DFT results

Within MACE-MPA-0 (machine-learned potential), Au2 Ba1 Si1 Te4 in No. 23 is found to have a cell volume per atom of 34.5 A^3/atom.
Within r²SCAN+rVV10, Ga2 Hf1 N2 Ti3 in No. 156 (on the lattice of HfV3Ga2N2) is found to have a computed Eg of 0.00 eV.
Within SevenNet-0 (machine-learned potential), Nb1 O4 Sc1 in No. 15 is found to have a cell volume per atom of 11.4 A^3/atom.
Within PBEsol, Co1 Ru1 Ta1 Zn1 in No. 216 is found to have a cell volume per atom of 13.4 A^3/atom.
BaMgTe2 in Cmcm was studied in PBEsol+D3 (remark: doubtful: it includes the strain energy of another functional's geometry), where its E_f equals -1.24 eV/atom.
Al2 P1 Sb1 in No. 26 (at 4 GPa) was studied in PBEsol, where its computed minimum direct band gap equals 0.730 eV.
Al2 Cu1 Ru1 in No. 8 was studied in PBEsol, where its crystal density equals 6.923 g/cc, its mean nearest-neighbour distance equals 2.517 angstrom, its lattice parameter a equals 9.194 angstrom, its unit-cell edge length b equals 3.117 angstrom, its c equals 3.959 angstrom and its β (conventional cell) equals 112.5 °.
Within MACE-MPA-0 (machine-learned potential), N2 O1 Ti2 in No. 36 is found to have a shear modulus (VRH average) of 25.72 GPa, a Hill Young's modulus EH of 68.72 GPa, a highest zone-center phonon frequency of the computed cell of 743.3 cm^-1, a Poisson's ratio (Voigt–Reuss–Hill average) of 0.336, a polycrystalline longitudinal sound velocity of 6.146 km s⁻¹ and a polycrystalline shear wave velocity of 3.057 km s⁻¹.
Br4 Cl2 Cs1 Li1 Sn1 in No. 5 (-2% biaxial strain in the (001) plane) was studied in SG4, where its computed minimum direct band gap equals 2.345 eV.
Hf1 Pd1 Zn2 in No. 216 was studied in MACE-MPA-0 (machine-learned potential) (remark: without LO-TO splitting), where its highest-frequency Γ mode without LO–TO splitting equals 168 cm^-1.
Heusler MnFe₂Si was studied in MACE-MPA-0 (machine-learned potential), where its lowest zone-center optical phonon frequency (negative if imaginary) equals 198.4 cm^-1.
Ge1 Ni1 Sn1 in No. 216 was studied in PBEsol, where its cell volume per atom equals 17.6 A^3/atom.
KLiZnTe2 in I-4m2 was studied in PET-OMat-S (machine-learned potential), where its cell volume per atom equals 29.5 A^3/atom.
Within r2SCAN, Ag1 As1 Na2 in No. 63 (on the lattice of Na2AgSb) is found to have a computed minimum direct band gap of 1.098 eV.
Ge2 La1 Pd2 Zr1 in No. 164 was studied in PBEsol, where its E_f equals -0.93 eV/atom.
Within HISS+SOC, Nb1 Ru1 in No. 63 is found to have a computed Eg of 0.00 eV.
MgCdO2 in R-3m was studied in LDA, where its E_f equals -1.97 eV/atom.
Within r2SCAN, FeCo2Ga in Fm-3m (+1.6% biaxial strain in the (001) plane) is found to have a magnetic moment of 1.30 μB per atom. Experimentally, unstrained FeCo2Ga (Fm-3m) has a saturation moment per atom of 1.26 μB.
Ge1 Si1 V1 W1 in No. 25 was studied in PET-OMAD-S (machine-learned potential) (remark: without LO-TO splitting), where its highest-frequency Γ mode without LO–TO splitting equals 420 cm^-1.
Zr2CuSn in P4/mmm was studied in PBEsol, where its θD from the mean sound velocity equals 281.1 K.
Within r2SCAN, WC-type VN in No. 187 is found to have a C33 of 960.9 GPa, a C44 of 282.8 GPa, a highest zone-center phonon frequency of the computed cell of 640.5 cm^-1, a Poisson's ratio (Voigt–Reuss–Hill average) of 0.191, a polycrystalline longitudinal sound velocity of 10.71 km s⁻¹ and a polycrystalline shear wave velocity of 6.622 km s⁻¹. Measurements on VN (Fm-3m) find a Poisson's ratio of 0.256 (film, VRH average of measured elastic constants).
MgGaAlO4 in R3m (on the lattice of MgInAlO4) was studied in TASK, where its computed minimum direct band gap equals 4.021 eV.
Ni3 S1 in No. 63 was studied in vdW-DF-cx (remark: doubtful: it includes the strain energy of another functional's geometry), where its E_f equals -0.23 eV/atom.
Within HISS, Ga2 Na2 O1 Se3 in No. 5 is found to have a computed Eg of 3.28 eV.